Formula  Space group  System  Functional  Remark  Result  experimental value
SrFe2O4  P6322  -  r2SCAN+U  -  volume 15.2 Å³/atom  SrFe2O4 (P21/c): volume 14.32 Å³/atom (diffraction)
W4Si8N16Se3  #2  -  r2SCAN+rVV10  -  G 50 GPa; modulus of elasticity 124 GPa  -
Cs2CoMoCl6 (cesium cobalt molybdenum chloride)  #13  -  r2SCAN+U+rVV10  -  formation energy from the elements -1.59 eV/atom  -
ordered TlBr0.5Cl0.5  #11  -  r2SCAN+rVV10  -  magnetization M 0.00 Bohr magnetons per atom  -
Rb2Hf2O5  C2/m  -  HSE  -  volume 19.3 Å³/atom  -
CaCu5  P6/mmm  -  r²SCAN  -  calculated VBM–CBM gap 0.00 eV  -
CoGaS2Cl  #21  -  r²SCAN  -  volume 21.5 Å³/atom  -
Li4Mg2AlSi  R-3m  -  HSE  -  calculated VBM–CBM gap 0.00 eV  -
NiMnSc2O6 (nickel manganese scandium oxide)  #14  -  r2SCAN+U  the magnetic order is undecided  magnetization M 0.50 Bohr magnetons per atom  -
ThIrPN  #129  spin-paired calculation  r²SCAN  -  formation energy from the elements -1.43 eV/atom  -
rock-salt cesium chloride  #225  -  HSE  -  calculated direct gap E_g^dir 6.20 eV  CsCl (CsCl type, Pm-3m): band gap 8.3 eV (mostly low-temperature values)
Rb2KTaSe4 (rubidium potassium tantalum selenide)  #15  -  r²SCAN  -  formation energy from the elements -1.32 eV/atom  -
Na2Ti5O8N2  #8  -  r2SCAN+rVV10  -  formation energy from the elements -2.77 eV/atom  -
La2NiCoO6 (lanthanum nickel cobalt oxide)  #148  -  HSE  -  formation energy from the elements -2.42 eV/atom  -
intermetallic Sc3Ti2Ir3  #193  -  r²SCAN  -  volume 17.6 Å³/atom  -
manganese tetrafluoride  #64  -  r2SCAN+U  -  density 3.72 g/cm3; energy relative to the most stable decomposition products 57 meV/atom  -